Calculated properties

Calculations on the (10-10) surface of Sc6RuP2 [P-62m] (6.2 Å film) with PBEsol yield a work function of 3.1 eV. Calculations on InGa3Al4Sb8 [No. 5] with PBEsol yield a volume of 30 Å³/atom. With r²SCAN, we obtain for Cl substituting for Se in Rh3Bi2Se2 [C2/m] (1 in 8) a substitution energy of 0.1 eV. Calculations on LaAuN [P4/nmm] with AM05 yield a density of states within about 0.4 eV of the Fermi level of 0.335 states/eV per atom. Calculations on the Nb8In (110) surface [No. 139] (13.9 Å film) with PBEsol yield a density of states within about 0.2 eV of the Fermi level of 1.154 states/eV per atom. Calculations on AlBiTaNbO8 [No. 3] with mBJ yield an onset of strong absorption (10 per μm) of 3.600 eV, a reflectance at 589 nm of 15.38 %, a refractive index at 589 nm of 2.290, an extinction coefficient at 589 nm of 0.000, a refractive index at 193 nm of 2.419 and an extinction coefficient at 193 nm of 1.130. Calculations on Fe substituting for Ga in V8Ga2C3N3 [P-3m1] (16.7% Fe) with PBEsol yield a density of states within about 0.4 eV of the Fermi level of 0.592 states/eV per atom, a spin polarisation near the Fermi level of -4.44 %, a net spin moment of the cell of 2.4 μB and a largest spin moment on one atom of 2.518 μB. With HISS, we obtain for V_O^{0} (4-fold site) in K2Pb2Ge2O7 [No. 147] (26-atom cell) a calculated widest gap near the Fermi level of 3.100 eV and a calculated gap between filled and empty levels of 3.100 eV. Calculations on Ir substituting for Hf in HfS3 [P21/m] (12.5% Ir) with rVV10 yield a net spin moment of the cell of 1 μB and a largest spin moment on one atom of 0.273 μB. With r²SCAN, we obtain for Ti2TaGe2 [No. 127] a volume of 16 Å³/atom. Calculations on Mn2Fe2PtNi11 [P2/m] with PBEsol yield a lattice constant a of 5.012 Å, a lattice constant b of 3.532 Å and a lattice constant c of 10.02 Å. With WC+SOC, we obtain for Sb_Hg in cubic mercuric telluride [No. 216] (25% Sb) a calculated gap between filled and empty levels of 0.000 eV. With r2SCAN-L, we obtain for Ag_Zn in chalcopyrite zinc tin phosphide [No. 122] (1 in 8) a calculated widest gap near the Fermi level of 0.843 eV and a calculated gap between filled and empty levels of 0.000 eV. In experiments on undoped ZnSnP2 (I-42d), the band gap is 1.45 eV (298 K). Calculations on ordered PbSe0.25Te0.75 [No. 65] with HSE06 yield a calculated band gap of 0.9 eV. Calculations on the MgZn2S2Te (100) surface [No. 44] (8.0 Å film) with r2SCAN+D4 yield a surface energy of 0.4 J/m2. Calculations on Mo2Re2S5Se3 [No. 6] with rVV10 yield a density of states within about 0.4 eV of the Fermi level of 0.447 states/eV per atom. With PET-OMat-S (machine-learned potential), we obtain for CaNiAgGe [No. 129] a formation energy of -0.4 eV/atom. With HSE06, we obtain for V_Cd^{0} (site 5 of 7) in Cd7SnS2Se6 [No. 1] (32-atom cell, from the pure elements) (remark: doubtful: it includes the strain energy of another functional's geometry) a formation energy of 1.6 eV. Calculations on Nb_Ta in TaVO5 [No. 62] (1 in 4) with r²SCAN yield a lattice constant a of 11.91 Å, a lattice constant b of 5.560 Å, a lattice constant c of 6.985 Å, a mean distance from the doped site to its 6 nearest neighbours of 1.977 Å and a change in volume per atom of -0.004 %. Calculations on V2Pt3 [I4/mmm] with MACE-MPA-0 (machine-learned potential) yield a bulk modulus of 235 GPa. Calculations on wattersite (CrHg5O6) with r²SCAN yield a lattice constant a of 11.30 Å, a lattice constant b of 11.82 Å, a lattice constant c of 6.671 Å and a β of the conventional cell of 98.61 °. Experiment gives CrHg5O6 (C2/c) a = 11.25, b = 11.63, c = 6.595 Å (X-ray powder diffraction, on the paper's own axes). With HSE06, we obtain for V_Ga^{0} in Ti3GaC [No. 221] (40-atom cell) a density of states within about 0.4 eV of the Fermi level of 0.471 states/eV per atom. Calculations on Al2GeSe [I-42d] with r²SCAN yield a calculated smallest direct gap of 1.719 eV. Calculations on N_O (site 1 of 2) in Mn2InTaO6 [No. 146] (1 in 24) with PBEsol yield a substitution energy of 2.8 eV. Calculations on Ti3AgTe6 [No. 148] with r²SCAN (remark: doubtful: it includes the strain energy of another functional's geometry) yield a formation energy of -0.7 eV/atom. Calculations on the Ga2Al2BAs5 (11-20) surface [No. 160] (3.9 Å film) with PBEsol yield a calculated smallest direct gap of 1.663 eV. Calculations on SrMgGaGe2 [No. 119] with HSE12s yield a calculated band gap of 0.0 eV. Calculations on V_K^{0} (next to 6 I) in K5AuI4 [No. 139] (30-atom cell) with SCAN+rVV10 yield a net spin moment of the cell of 1 μB and a largest spin moment on one atom of 0.273 μB. Calculations on a neutral S vacancy (site 2 of 4) in W2MoVS8 [Imm2] (24-atom cell) with r2SCAN+D3(BJ) yield a mean outward shift of the defect site's first shell of neighbours of 0.122 Å and a largest shift of a host atom of 0.388 Å. Calculations on Hg4Zn4SeSTe6 [No. 1] with PBEsol+D3(BJ) (remark: doubtful: it includes the strain energy of another functional's geometry) yield an energy of mixing from Hg2Zn2STe3 and Hg2Zn2SeTe3 in the Cm structure of -0.316 meV/atom. With LDA, we obtain for ZrNi2Sn [No. 194] (remark: doubtful: it includes the strain energy of another functional's geometry) a formation energy of -0.5 eV/atom. Calculations on V_Au^{0} in L21 GdAu2In (32-atom cell, from the pure elements) with r²SCAN (remark: doubtful: it includes the strain energy of another functional's geometry) yield a formation energy of 0.7 eV.